Relaxed structures from a DFT study of ZnO (P63mc) with Hf on 2.78% of the Zn sites (1.2×10²¹ cm⁻³); periodic array of neutral dopants, at the undoped r2SCAN lattice

They can include metastable forms, forms that only their symmetry keeps from distorting, and reference structures, such as a clean host or a free molecule. Many lattices were held, and may come from another functional.

A doped cell (1 Hf, 36 O and 35 Zn atoms), relaxed in r2SCAN on the undoped crystal's lattice:
72
Lattice="9.7064 0 0 4.8532 8.406 0 0 0 10.4233" pbc="T T T"
Zn 6.411 1.927 0.013
Zn 9.767 1.927 0.013
Zn 4.874 4.588 0.013
Zn 11.303 4.588 0.013
Zn 8.089 4.67 0.001
Zn 6.553 7.495 0.013
Zn 9.625 7.495 0.013
O 3.235 1.868 1.946
O 12.942 7.472 1.889
O 6.481 1.856 1.968
O 9.696 1.856 1.968
O 4.848 4.685 1.968
O 8.089 4.67 1.964
O 11.329 4.685 1.968
O 6.456 7.469 1.968
O 9.722 7.469 1.968
Zn 1.629 0.94 2.6
Zn 4.842 0.94 2.6
Zn 3.235 3.723 2.6
Zn 6.475 3.738 2.602
Zn 9.703 3.738 2.602
Zn 8.089 6.534 2.602
Zn 8.089 0.992 2.677
Zn 4.903 6.509 2.677
Zn 11.274 6.509 2.677
O 1.62 0.935 4.566
O 4.851 0.935 4.566
O 8.089 0.914 4.622
O 3.235 3.733 4.566
O 6.471 3.736 4.567
O 9.707 3.736 4.567
O 4.836 6.548 4.622
O 8.089 6.538 4.567
O 11.341 6.548 4.622
Zn 3.235 1.868 5.197
Zn 6.451 1.876 5.195
Zn 9.726 1.876 5.195
Zn 4.85 4.649 5.195
Zn 11.327 4.649 5.195
Zn 8.089 4.67 5.188
Zn 6.487 7.485 5.195
Zn 9.69 7.485 5.195
Zn 12.942 7.472 5.288
O 3.235 1.868 7.173
O 6.456 1.874 7.177
O 9.721 1.874 7.177
O 4.851 4.654 7.177
O 8.089 4.67 7.163
O 11.327 4.654 7.177
O 6.484 7.482 7.177
O 9.694 7.482 7.177
O 12.942 7.472 7.334
Zn 8.089 1 7.711
Zn 4.911 6.505 7.711
Zn 11.267 6.505 7.711
Zn 1.629 0.94 7.797
Zn 4.842 0.94 7.797
Zn 3.235 3.723 7.797
Zn 6.48 3.741 7.782
Zn 9.697 3.741 7.782
Zn 8.089 6.528 7.782
O 1.606 0.927 9.78
O 4.865 0.927 9.78
O 8.089 0.942 9.789
O 3.235 3.75 9.78
O 6.485 3.744 9.763
O 9.693 3.744 9.763
O 4.86 6.534 9.789
O 8.089 6.522 9.763
O 11.317 6.534 9.789
Hf 12.942 7.472 10.349
Zn 3.235 1.868 10.4
